Calculations on GePrTi [P4/nmm] with r²SCAN+SOC yield a magnetic moment of 1.23 μ_B/atom.
Calculations on B35 iron germanide with PBEsol yield a lattice parameter along the a axis of 4.914 angstrom, a c-axis length of 3.987 angstrom, a ρ_calc of 7.675 g cm⁻³, a mean distance to the closest neighbouring atom of 2.449 angstrom and a mean interatomic distance between iron and its 10 nearest neighbouring atoms of 2.453 angstrom. Measurements on it find a = 4.983, c = 4.049 Å (B35 (CoSn-type) kagome, above CDW transition, single crystal, 150 K, synchrotron single-crystal XRD).
With PBEsol, we obtain for reidite (zirconium orthosilicate) a ΔH_f of -3.21 eV per atom. Experiment gives ZrSiO4 (phase not stated) a formation enthalpy of -2023.8 kJ/mol (298 K).
Calculations on BaPt2Cu2Au [Cccm] with HSE06 yield a calculated electronic band gap of 0.00 eV.
With r²SCAN, we obtain for SSeSn [I2_12_12_1] (1 + 1 superlattice) an orientationally averaged effective hole mass (harmonic average) of 0.600 m0.
Calculations on As2Ga3In3P4 [C222] (2 + 2 superlattice) with r²SCAN yield an average volume per atom of 23.7 A^3/atom.
With PBEsol, we obtain for NbZn2Tl [P4/mmm] a ΔH_f of 0.07 eV per atom.
With rVV10, we obtain for O1-nickel dioxide [P-3m1] an average volume per atom of 10.0 A^3/atom.
With B1WC, we obtain for As2Mg2Sr [I4/mmm] a calculated electronic band gap of 1.17 eV.
Calculations on MgAl2Se2S2 [P-4] (2 + 2 superlattice) with r²SCAN yield an effective mass of electrons of 0.50 m0.
Calculations on CuNi3 [Imm2] with r²SCAN (remark: doubtful: it includes the strain energy of another functional's geometry) yield a ΔH_f of 0.06 eV per atom.
With vdW-DF-cx, we obtain for MnP-type iridium monosilicide an average DOS within approximately ±0.4 eV of the Fermi level of 0.448 states/eV per atom.